AuAlSe2 (space group P3m1, no. 156) by DFT-PBE (remark: doubtful) → Fermi velocity averaged over the Fermi surface 3.306 10⁵ m/s
TaW (space group Cmmm, no. 65), +3% strain along [010], no Poisson relaxation by DFT-PBEsol → electronic density of states near the Fermi level (within about 0.2 eV) 0.761 states/eV per atom, Fermi velocity averaged over the Fermi surface 6.303 10⁵ m/s
HgTl2Te4 (space group I-4, no. 82) by PET-OMAD-S (machine-learned potential) → bulk modulus K 25 GPa
MoP (space group P-6m2, no. 187), under +1.12% shear between [1-100] and [11-20] by CHGNet 0.3.0 (machine-learned potential) → strain energy 0.181 meV/atom, tangential stress 0.331 GPa
Zr5C2P3 (space group R-3m, no. 166) by DFT-PBEsol → electronic density of states near the Fermi level (within about 0.2 eV) 0.268 states/eV per atom
alpha-Sn (space group Fd-3m) by vdW-DF2 (remark: without LO-TO splitting) → top zone-centre optical mode 146 cm^-1; vs expt.: Sn (diamond cubic (alpha-Sn), Fd-3m): highest zone-centre phonon = 198 cm⁻¹ (film, 300 K, Raman spectroscopy)
SiGe7 (space group Cm), at 4 GPa by DFT-PBE → electronic density of states near the Fermi level (within about 0.2 eV) 0.021 states/eV per atom
RbMnTe2 (space group I-4m2, no. 119) by DFT-PBEsol → mean atomic volume 33.1 Å^3/atom